DFT results

* Be3 Cd2 S5 (I4̄m2): MACE-MPA-0 (machine-learned potential) mean atomic volume 18 Å3/atom
* Pd6 Rh1 W1 (P4/mmm): HSE06 calculated band-gap energy 0.0 eV
* Al2 Tl1 Zr1 (P4/mmm): vdW-DF2 formation energy per atom 0.0 eV/atom
* Al4 Hf1 Sc1 (F4̄3m): LAK (remark: doubtful: it includes the strain energy of another functional's geometry) formation energy per atom -0.5 eV/atom
* C2 Ge2 Ta1 Ti3 (Pmm2), +1.6% [001] uniaxial strain: r2SCAN elastic strain energy 2.699 meV per atom, longitudinal stress in uniaxial tension (+) or compression (−) 3.940 GPa
* Ca1 Si2 (P4₃32), cell parameters taken from SrSi₂: PBEsol (remark: without LO-TO splitting) top zone-centre optical mode 406 cm^-1 [experimental value: unstrained Ca1 Si2 (layered Zintl phase, R-3m): highest zone-centre phonon = 415 cm⁻¹ (powder, Raman spectroscopy)]
* Cu5 Ir2 (R3̄m): PET-OMat-S (machine-learned potential) (remark: without LO-TO splitting) top zone-centre optical mode 246 cm^-1
* Co10 Cu2 Mo1 W3 (P4/mmm), at p = 5 GPa: PBEsol (remark: doubtful: a reported test of magnetic order or of stability may not show what is said of it) total magnetic moment per atom 0.1 μB per atom
* Ba1 Cl6 V1 (R3̄): GAM mean atomic volume 26 Å3/atom
* Hf5RhNi4 (P4/mmm): r2SCAN formation energy per atom -0.5 eV/atom
* Ge1 P1 (R3̄m): rev-vdW-DF2 compression modulus 41 GPa
* F6 Pt1 Tl2 (P3̄m1): PET-MAD-S 1.6 (machine-learned potential) mean atomic volume 16 Å3/atom
* Al1 In1 Te2 (Cm): LDA calculated band-gap energy 0.5 eV
* A15 Cr₃Ir, biaxially strained by +3% in the (001) plane: mBEEF near-Fermi-level density of states (DOS, window half-width ≈ 0.2 eV) 1.455 states/eV per atom, elastic strain energy 33.02 meV per atom, average in-plane stress (tensile positive) 14.22 GPa
* Ge1 Nb1 Ru1 (P6̄m2): LDA near-Fermi-level density of states (DOS, window half-width ≈ 0.2 eV) 0.492 states/eV per atom, mean magnitude of the group velocity on the Fermi surface 5.750 10⁵ m/s
* F3 In1 (R3̄c): PBE0@PBE calculated direct gap Eg,dir 7.209 eV [experimental value: band gap = 8.2 eV]
* Mo3B4 (Immm): HSE06 calculated band-gap energy 0.0 eV
* VTe (Cmcm), +2.4% uniaxial strain along [100]: HSE06 calculated band-gap energy 0.2 eV
* Hf1 Rb4 S4 (I4̄2m): r2SCAN mean atomic volume 45 Å3/atom
* Ir3 Y2 Zr1 (P4/mmm): PBEsol mean atomic volume 19 Å3/atom
* Ti3Se4 (C2/m), at 6 GPa: PBEsol unit-cell parameter a 13.08 Å, unit-cell edge length b 3.392 Å, c lattice constant 6.273 Å, crystal density 6.190 g/cc, mean nearest-neighbour (NN) spacing 2.503 Å, distance from titanium to the closest atom in its first coordination shell 2.488 Å
* RhCo2Pt2Al5 (P4/mmm): HSE06 (remark: doubtful) min. optical phonon freq. at Γ (imag. as negative) 65.12 cm^-1
* C₄H₆Cl₁₀Si₄ (P1̄), at p = 4 GPa: HSE06+D3(BJ) min. optical phonon freq. at Γ (imag. as negative) 69.56 cm^-1
* Cd1 O4 Rb2 Ti1 (I4̄), cell parameters taken from K₂CdTiO₄: HSE06 (remark: doubtful: it relaxed to a cell whose proportions differ from the given one's by over 8%) c33 53.59 GPa, c44 19.89 GPa, Poisson's ratio from the Hill-averaged bulk and shear moduli 0.414, longitudinal sound velocity vl (polycrystalline) 4.002 km s⁻¹, S-wave velocity of the polycrystalline material 1.536 km s⁻¹, Debye temperature ΘD from the average sound velocity 198.5 K
* ScGeTaO6 (P42nm): SevenNet-0 (machine-learned potential) (remark: without LO-TO splitting) top zone-centre optical mode 786 cm^-1
* SrMnNiAs2 (I-4m2): rMS-RPBEl near-Fermi-level density of states (DOS, window half-width ≈ 0.2 eV) 0.465 states/eV per atom, spin polarisation in the vicinity of the Fermi level 59.07 %, maximum atom-resolved spin moment 3.305 μB
* Ba2MnB2O6 (C2/m), spins ferromagnetic: vdW-DF-cx (remark: doubtful) directional harmonic mean hole mass ⟨1/mh*⟩⁻¹ 1.919 m0
* Hf6GaSi (P-6m2): PET-OMAD-S (machine-learned potential) c44 55.86 GPa, Poisson's ratio from the Hill-averaged bulk and shear moduli 0.367, longitudinal sound velocity vl (polycrystalline) 3.550 km s⁻¹, S-wave velocity of the polycrystalline material 1.626 km s⁻¹, Debye temperature ΘD from the average sound velocity 203.9 K
* Al1 Ni3 (Cmmm): HSE03 compression modulus 190 GPa [experimental value: Al1 Ni3 (L1_2, Pm-3m): bulk modulus = 173.9 GPa]
* CdHg3Zn4Se8 (P3m1): LDA mean atomic volume 25 Å3/atom
* Ga2 Mg3 Pt3 (Immm): PBEsol near-Fermi-level density of states (DOS, window half-width ≈ 0.2 eV) 0.281 states/eV per atom
* K2 La1 O6 Ru1 (Fm3̄m): BEEF-vdW near-Fermi-level density of states (DOS, window half-width ≈ 0.2 eV) 0.549 states/eV per atom